First-principles data

Ni2PdSe2 (I4/mmm) by r²SCAN → volume per atom 16 Å^3/atom
thiodithiazyl dichloride (N2S3Cl2) (P21) by r²SCAN+D4 → volume per atom 22 Å^3/atom
TlAlSe2 (I-4m2) by HSEsol → calculated energy gap 1.7 eV
potassium sulfide (K2S) (P63/mmc) by r²SCAN+rVV10 → theoretical density 2.21 g/cm^3, energy relative to the most stable decomposition products 41 meV/atom, cohesive energy of the solid 2.87 eV atom⁻¹; vs observed: K2S (Fm-3m): cohesive energy = 2.89 eV per atom (heats of formation); K2S (fluorite, Fm-3m): density = 1.8 g/cm³ (X-ray)
FeNb2S4 (Cc) by r²SCAN+rVV10 → current spin polarization along the optimal direction 0.0 %, maximal altermagnetic spin-splitting energy 0.00 eV, average altermagnetic (AM) splitting of opposite-spin bands 0.000 eV, stabilization energy of the best altermagnetic state over the best non-altermagnetic state -1.2 meV per magnetic atom
FeRh3N (P4/mmm) by PBE → formation energy 0.2 eV atom⁻¹
α-NaFeO2-type SrHfN2 (R-3m) by HSE06 → calculated smallest direct band-gap energy E_g,dir 1.84 eV, theoretical density 8.58 g/cm^3, energy relative to the most stable decomposition products 11 meV/atom
rock-salt CdS (Fm-3m) by HSEsol → volume per atom 20 Å^3/atom; vs observed: CdS (F-43m): volume = 24.81 Å³/atom (diffraction)